First-principles data

rSCAN predicts that half-Heusler LiAlSi has a computed smallest direct gap of 1.947 eV.
DFT (PBEsol) gives chalcopyrite silver aluminum disulfide a computed smallest direct gap of 1.832 eV. Measurements on AgAlS2 (I-42d) find a band gap of 3.13 eV (single crystal, room-temperature gap).
PBE0 predicts that trigonal ScCuS2 [P3m1] has a computed smallest direct gap of 3.375 eV. When it is measured, the smallest direct gap is 2.3 eV (optical absorption).
DFT (PBEsol) gives hexagonal trilithium antimonide a computed smallest direct gap of 1.837 eV. In experiments on Li3Sb (Fm-3m), the smallest direct gap is 3.1 eV (film, optical).
GW (G0W0@PBE) predicts that 2H-carborundum [P63mc] ([0001], [11-20] shear strain component = +1.5%) has a computed smallest direct gap of 4.999 eV. Measurements on unstrained SiC (3C, F-43m) find a smallest direct gap of 6.0 eV (298 K).
GLLB-SC predicts that hexagonal dilithium peroxide (ε_biax = -3% in the (11-20) plane) has a computed smallest direct gap of 4.501 eV. In the lab, unstrained LiO (P63/mmc) shows an optical gap of 3.0 eV (powder, 295 K, UV/Vis diffuse reflectance).
r2SCAN meta-GGA gives tetragonal CdZnSe2 [P-4m2] a computed smallest direct gap of 1.299 eV. Experiment gives CdZnSe2 (alloy, F-43m) a band gap of 2.1 eV (experimental value quoted from Adachi's 2009 compilation).
DFT (PBE) predicts that CsAu [Pm-3m] has a computed smallest direct gap of 1.369 eV.